Simulation summary

| Crystal | Space group | Case | experiment | Method | Result |
|---|---|---|---|---|---|
| Sn2Pt3S2Se8 | P-3m1 | - | - | PBE+D3(BJ) | ΔEf -0.39 eV atom⁻¹ |
| BiIn3O6 | R3 | under biaxial strain of +1.2% in the (11-20) plane | - | DFT-PBE | calculated Eg 1.72 eV |
| MnCoC2O6 | R-3 | - | - | PET-OMat-S (machine-learned potential) | bulk modulus B0 104 GPa |
| Pb2S4Sn | Ama2 | - | - | DFT-PBE | ΔEf -0.45 eV atom⁻¹ |
| AsIn2N | P3m1 | - | - | revPBE | density of states N(E) averaged over approximately EF ± 0.2 eV 0.203 states/eV per atom |
| InSb5Al2N8 | I-4m2 | - | - | DFT (LDA) | density of states N(E) averaged over approximately EF ± 0.4 eV 0.430 states/eV per atom |
| O5TaV | P21/m | - | - | AM05 | harmonic mean of the directional hole effective masses 2.497 m_0 |
| CuEuP | P63/mmc | - | a = 4.123, c = 8.2 Å | DFT (LDA) | mass per unit volume 7.622 g/cm^3; average nearest-neighbour interatomic distance 2.529 Å; lattice parameter a 3.952 Å; c 7.941 Å; average Eu-site bond length (12 nearest neighbors) 3.024 Å |
| Ge4OS3 | Pm | -1.6% uniaxial strain along [010] | - | rev-vdW-DF2 | lattice parameter a 4.487 Å; b lattice parameter 3.457 Å; c 10.22 Å; mass per unit volume 4.225 g/cm^3; average nearest-neighbour interatomic distance 2.258 Å; minimum distance from Ge to its nearest neighbors 1.971 Å |
| ordered Hf0.25Ti0.75O2 | P2/c | P2/c-ordered, unlike-pair fraction 25% | - | DFT-PBE | average volume per atom 12.3 Å³/atom |
| Ga2NbSb2Sc | Amm2 | - | - | PET-MAD-S 1.6 (machine-learned potential) | average volume per atom 19.9 Å³/atom |
| Ag2Au3Sn | C2/m | under biaxial strain of -0.5% in the (001) plane | - | DFT-r2SCAN | average volume per atom 18.4 Å³/atom |
| ordered Ge0.75Sn0.25 | R3m | - | - | DFT (LDA) | ΔEf 0.04 eV atom⁻¹ |
| Se6Sn2Ti | C2/m | uniaxial [010] strain of -1.5% | - | r²SCAN+rVV10 | density of states N(E) averaged over approximately EF ± 0.2 eV 0.129 states/eV per atom; strain energy 1.976 meV atom⁻¹; tension-positive uniaxial stress -1.560 GPa |
| ordered In0.125Al0.875N | P4/mmm | under biaxial strain of +1% in the (001) plane | - | DFT-PBEsol | lattice parameter a 2.971 Å; c 16.44 Å; mass per unit volume 4.759 g/cm^3; average nearest-neighbour interatomic distance 1.988 Å; minimum distance from In to its nearest neighbors 2.101 Å; distance from In to its farthest first-shell neighbor 2.310 Å |
| MgPbSe2 | P3m1 | in the PbCdSe2 lattice | - | rev-vdW-DF2 | calculated Eg^dir 1.373 eV |
| cuprite (cuprous oxide) | - | uniaxial [001] strain of -0.75% | unstrained Cu2O (Pn-3m): volume = 12.96 Å³/atom (diffraction) | MACE-MPA-0+D3(BJ) (machine-learned potential) | average volume per atom 12.8 Å³/atom |
| TiVO4 | I-4m2 | - | - | RPBE | magnetic moment 0.17 μB per atom |
| ordered W0.75Mo0.25S2 | P-6m2 | - | W0.75Mo0.25S2 (alloy, P63/mmc): band gap = 2.27 eV (1 layer, 300 K, scanning tunnelling spectroscopy) | rev-vdW-DF2 | calculated Eg^dir 1.479 eV |
| C3Ge3Si5Zr | Pm | pressurized to 4 GPa | - | DFT-PBEsol | distance from Ge to its farthest first-shell neighbor 3.002 Å; relative volume change -3.294 % |
| B2 nickel monoaluminide | - | under biaxial strain of -0.75% in the (111) plane | unstrained NiAl (Pm-3m): volume = 11.96 Å³/atom (diffraction) | DFT-PBEsol | average volume per atom 11.6 Å³/atom |
| CHfNV | P4/mmm | - | - | DFT-PBEsol | wavenumber of the lowest-lying optical phonon at the Brillouin zone centre (negative if imaginary) 104.5 1/cm |
| AlPO4 | I-4 | - | AlPO4 (berlinite, P3121): shear modulus = 33 GPa (298 K, isotropic average, constant electric field) | DFT-PBEsol | Hill shear modulus 21.21 GPa; isotropic Young's modulus in the Voigt–Reuss–Hill (VRH) scheme 46.17 GPa; elastic stiffness coefficient c11 64.32 GPa; elastic stiffness coefficient c12 -28.46 GPa; elastic stiffness coefficient c13 12.24 GPa |
| orthorhombic zinc silicon nitride | - | ε = -3% along [010], all other strain components zero | - | DFT-PBEsol | electron effective mass m* 0.35 m_0 |